Computed values

CsHg4As3 [P4/mmm]
functional: DFT-LDA
density: 9.427 g/cm³
mean nearest-neighbour distance: 2.876 Å
cell length a: 4.728 Å
lattice parameter c: 9.141 Å
average nearest-neighbor distance at the 8-coordinate Hg site: 3.042 Å

AuCuV2Se4 [P-6m2]
functional: DFT (PBE)
density: 7.293 g/cm³
mean nearest-neighbour distance: 2.418 Å
cell length a: 3.354 Å
lattice parameter c: 15.85 Å
average nearest-neighbor distance at the 4-coordinate Se site: 2.464 Å

hafnium silicate (HfSiO4) [I-4m2]
functional: DFT-LDA
density: 6.805 g/cm³
mean nearest-neighbour distance: 1.818 Å
cell length a: 3.682 Å
lattice parameter c: 9.739 Å
average nearest-neighbor distance at the 6-coordinate Si site: 1.821 Å
lab value: HfSiO4 (hafnon, zircon type, I41/amd): density = 7 g/cm³

magnesium germanium arsenide (MgGeAs2) [Pna21]
functional: DFT (PBEsol)
density: 4.144 g/cm³
mean nearest-neighbour distance: 2.470 Å
cell length a: 7.014 Å
lattice constant b: 8.386 Å
lattice parameter c: 6.726 Å
average nearest-neighbor distance at the 4-coordinate As site: 2.527 Å

ordered PbGe0.5Sn0.5 [P-6m2]
functional: DFT (PBEsol)
density: 7.596 g/cm³
mean nearest-neighbour distance: 2.794 Å
cell length a: 4.127 Å
lattice parameter c: 17.96 Å
average nearest-neighbor distance at the 4-coordinate Pb site: 3.167 Å

3R graphite (carbon), C2/m symmetry prior to optimization
functional: rev-vdW-DF2
density: 2.288 g/cm³
mean nearest-neighbour distance: 1.425 Å
cell length a: 2.468 Å
lattice parameter c: 9.914 Å
shortest C–X distance (X any atom): 1.425 Å
lab value: a = 2.46, c = 10.1 Å (graphite, rhombohedral (β)); C (graphite, P63/mmc): density = 2.27 g/cm³ (293 K, crystal density)

rocksalt cupric oxide
functional: DFT (PBEsol)
density: 7.248 g/cm³
mean nearest-neighbour distance: 2.089 Å
cell length a: 4.177 Å
average nearest-neighbor distance at the 6-coordinate Cu site: 2.089 Å
lab value: CuO (C2/c): density = 6.4 g/cm³ (293 to 298 K)

GeTiO3 [P4mm]
functional: DFT (PBEsol)
density: 4.535 g/cm³
mean nearest-neighbour distance: 1.905 Å
cell length a: 3.719 Å
lattice parameter c: 4.460 Å
average nearest-neighbor distance at the 8-coordinate Ge site: 2.497 Å

WCu [Cmme]
functional: DFT-LDA
remark: doubtful
density: 15.38 g/cm³

In3SbSe3Te3 [Cm]
functional: DFT (PBEsol)
density: 6.353 g/cm³
mean nearest-neighbour distance: 2.747 Å
cell length a: 19.34 Å
lattice constant b: 4.132 Å
lattice parameter c: 7.127 Å
β angle of the conventional unit cell: 94.44 °

CsCl-type HfOs
functional: DFT (PBEsol)
density: 18.35 g/cm³
mean nearest-neighbour distance: 2.788 Å
cell length a: 3.219 Å
average nearest-neighbor distance at the 8-coordinate Os site: 2.788 Å
lab value: a = 3.239 Å (diffraction)

SnTi2O6 [C2]
functional: DFT (PBEsol)
density: 3.091 g/cm³
mean nearest-neighbour distance: 1.822 Å
cell length a: 9.821 Å
lattice constant b: 5.533 Å
lattice parameter c: 6.139 Å
β angle of the conventional unit cell: 90.60 °

V2HfCN2 [I4/mmm]
functional: DFT (PBEsol)
density: 9.064 g/cm³
mean nearest-neighbour distance: 2.047 Å
cell length a: 3.059 Å
lattice parameter c: 12.54 Å
average nearest-neighbor distance at the 6-coordinate V site: 2.126 Å

Heusler Co2MnGa [Fm-3m], +0.75% uniaxial strain along [110]
functional: DFT (PBE)
density: 8.600 g/cm³
mean nearest-neighbour distance: 2.473 Å
minimum first-shell distance around Ga: 2.473 Å
distance from gallium to the furthest atom in its first coordination sphere: 2.482 Å
mean strain normal to the load axis: -0.223 %

tausonite (strontium titanate), (001)-plane biaxial strain: +1%
functional: DFT (PBE)
density: 4.909 g/cm³
mean nearest-neighbour distance: 2.138 Å
minimum first-shell distance around O: 1.959 Å
distance from oxygen to the furthest atom in its first coordination sphere: 1.990 Å
perpendicular strain ε_⊥ along the (001) normal: -0.604 %
lab value: unstrained SrTiO3 (Pm-3m): density = 5.117 g/cm³ (single crystal)

WSnS4 [P2/m]
functional: PBE+D3(BJ)
density: 5.815 g/cm³
mean nearest-neighbour distance: 2.437 Å
cell length a: 5.486 Å
lattice constant b: 3.433 Å
lattice parameter c: 6.539 Å
β angle of the conventional unit cell: 92.66 °

NiSbO3 [P4mm]
functional: rev-vdW-DF2
density: 6.742 g/cm³
mean nearest-neighbour distance: 1.970 Å
cell length a: 3.697 Å
lattice parameter c: 4.116 Å
average nearest-neighbor distance at the 5-coordinate Ni site: 1.893 Å

titanium nitride (TiN), (110)-plane biaxial strain: -2%
functional: DFT (PBEsol)
density: 5.685 g/cm³
mean nearest-neighbour distance: 2.060 Å
minimum first-shell distance around N: 2.060 Å
distance from nitrogen to the furthest atom in its first coordination sphere: 2.095 Å
perpendicular strain ε_⊥ along the (110) normal: 1.309 %
lab value: unstrained TiN (cubic, Fm-3m): density = 5.4 g/cm³ (293 K)

AuPd2Sn [Ama2]
functional: DFT (PBEsol)
density: 13.30 g/cm³
mean nearest-neighbour distance: 2.773 Å
cell length a: 4.673 Å
lattice constant b: 10.01 Å
lattice parameter c: 5.641 Å
average nearest-neighbor distance at the 12-coordinate Pd site: 2.856 Å

PtAl7 [Pmmm]
functional: DFT (PBEsol)
density: 5.140 g/cm³
mean nearest-neighbour distance: 2.730 Å
cell length a: 2.862 Å
lattice constant b: 3.905 Å
lattice parameter c: 11.10 Å
average nearest-neighbor distance at the 12-coordinate Pt site: 2.772 Å

ordered Sn0.5Ge0.5O2 [Cmmm]
functional: DFT (PBEsol)
density: 6.546 g/cm³
mean nearest-neighbour distance: 1.929 Å
cell length a: 6.451 Å
lattice constant b: 6.563 Å
lattice parameter c: 3.060 Å
average nearest-neighbor distance at the 6-coordinate Sn site: 2.050 Å

AgTe [F-43m]
functional: DFT (PBE)
density: 6.161 g/cm³
mean nearest-neighbour distance: 2.742 Å
cell length a: 6.332 Å
shortest Ag–X distance (X any atom): 2.742 Å
lab value: AgTe (empressite, Pnma): density = 7.61 g/cm³ (calculated from cell, X-ray)

Nb2MoGeSi5 [Cm]
functional: DFT (PBEsol)
density: 6.374 g/cm³
mean nearest-neighbour distance: 2.643 Å
cell length a: 8.734 Å
lattice constant b: 3.249 Å
lattice parameter c: 9.784 Å
β angle of the conventional unit cell: 111.8 °

ordered Ba0.5Sr0.5PbO3 [P4/mmm]
functional: DFT (PBEsol)
density: 7.910 g/cm³
mean nearest-neighbour distance: 2.297 Å
cell length a: 4.258 Å
lattice parameter c: 8.514 Å
average nearest-neighbor distance at the 6-coordinate Pb site: 2.129 Å